DFT results

Q: What does PET-MAD-S 1.6 (machine-learned potential) give for CaInSiH in P3m1?
A: The B_0 is 51 GPa.

Q: What does r2SCAN+SOC give for AgBr3IK3 in Cm?
A: The E_f is -1.60 eV per atom.

Q: What does r²SCAN give for Au3Zn in Pm-3m (remark: without LO-TO splitting)?
A: The highest optical phonon frequency at Γ is 144 cm-1.

In experiments on PSi (Cmc21), the density is 2.4 g/cm³ (powder).
Task: estimate the r2SCAN+D3(BJ) result for PSi in P6_3/mmc.
Answer: density 3.270 g cm⁻³, average nearest-neighbor distance 2.469 Å, lattice parameter a 3.410 Å, unit-cell edge length c 5.956 Å and d_min(Si–any atom) 2.469 Å

Q: What does LDA give for Co3GeY2 in R-3m?
A: The density of states N(E) averaged over approximately E_F ± 0.4 eV is 1.131 states/eV per atom.

Task: estimate the GGA-PBEsol result for CuRu in P4/mmm.
Answer: E_f 0.39 eV per atom

Task: estimate the mBJ result for K2HgSiSe4 in I-42m (remark: doubtful).
Answer: m_e* 0.71 m0

In the lab, unstrained BiCuOTe (P4/nmm) shows a = 4.035, c = 9.516 Å (polycrystal, X-ray diffraction).
Q: What does r²SCAN give for BiCuOTe in P4/nmm (+0.75% strain applied along the [100] axis)?
A: The unit-cell edge length c is 9.615 Å, the density is 8.814 g cm⁻³, the average nearest-neighbor distance is 2.496 Å, the smallest first-neighbour distance of oxygen is 2.348 Å, the largest O–ligand distance in the first coordination shell is 2.359 Å and the average transverse strain is -0.234 %.